Simulation summary

crystal & symmetry & case & theory & remark & result & lab value \\
\hline
hexagonal RbLiCrO$_{4}$ & No. 173 & F incorporated on the O sublattice (5-fold site), sublattice concentration 1/24 & OFR2 & doubtful: the cell's symmetry or starting geometry may have kept it from a lower structure & calculated E$_{LUMO}$ − E$_{HOMO}$ 0.000 eV & - \\
Ti3InN & Pm-3m & Y substituting for In, 1 in 8 & DFT (LDA) & - & calculated E$_{LUMO}$ − E$_{HOMO}$ 0.000 eV & - \\
rhombohedral In$_{8}$P$_{7}$Sb & No. 160 & neutral In monovacancy (site 1 of 8), cell size N$_{atoms}$ = 48 & hybrid DFT (HSE06) & - & calculated E$_{LUMO}$ − E$_{HOMO}$ 0.000 eV; max. atomic spin moment m$_{s}$ 0.505 Bohr magnetons & - \\
triclinic CuWO4 & P-1 & - & revM11 & not the ground state & calculated E$_{LUMO}$ − E$_{HOMO}$ 8.340 eV; max. atomic spin moment m$_{s}$ 0.782 Bohr magnetons & ordered moment 0.67 μB (for Cu) \\
Cu3Nb2O8 & P-1 & - & hybrid DFT (HSE06) & not the ground state & calculated E$_{LUMO}$ − E$_{HOMO}$ 2.928 eV; max. atomic spin moment m$_{s}$ 0.761 Bohr magnetons & ordered moment 0.89 μB (for Cu, the larger of two copper sites' moments, at 1.6 K, by neutron diffraction, on a powder) \\
stannite-type Cu$_{2}$CdGeTe$_{4}$ & - & In incorporated on the Cu sublattice, sublattice concentration 1/8 & revTPSS & - & calculated E$_{LUMO}$ − E$_{HOMO}$ 0.000 eV & - \\
orthorhombic Ba$_{2}$WO$_{5}$ & No. 62 & Ca incorporated on the W sublattice, sublattice concentration 1/4 & HISS & - & calculated E$_{LUMO}$ − E$_{HOMO}$ 2.562 eV; total spin magnetic moment of the cell 2 Bohr magnetons; max. atomic spin moment m$_{s}$ 0.884 Bohr magnetons & - \\
trigonal InGa$_{2}$PAs$_{2}$ & No. 156 & neutral In monovacancy (site 1 of 2), cell size N$_{atoms}$ = 36 & HSE12s & doubtful: the moment doesn't fit the electron count, so bands are partly filled on this k-mesh & calculated E$_{LUMO}$ − E$_{HOMO}$ 0.000 eV; total spin magnetic moment of the cell 0.531 Bohr magnetons; max. atomic spin moment m$_{s}$ 0.068 Bohr magnetons & - \\
cubic ZrRuIrAl & No. 216 & - & revTPSS & - & calculated E$_{LUMO}$ − E$_{HOMO}$ 0.149 eV & - \\
orthorhombic CsPdCl$_{3}$ & No. 72 & Au incorporated on the Pd sublattice, sublattice concentration 1/8 & B3LYP & - & calculated E$_{LUMO}$ − E$_{HOMO}$ 2.168 eV; total spin magnetic moment of the cell 1 Bohr magnetons; max. atomic spin moment m$_{s}$ 0.450 Bohr magnetons & - \\
Ga4P3Sb & Amm2 & Ge substituting for P (site 1 of 2), 16.7% Ge & hybrid DFT (HSE06) & - & calculated E$_{LUMO}$ − E$_{HOMO}$ 0.000 eV & - \\
ZrSSe & P3m1 & Cl substituting for Se (site 5 of 5), 1 in 15 & DFT (LDA) & - & calculated E$_{LUMO}$ − E$_{HOMO}$ 0.000 eV & - \\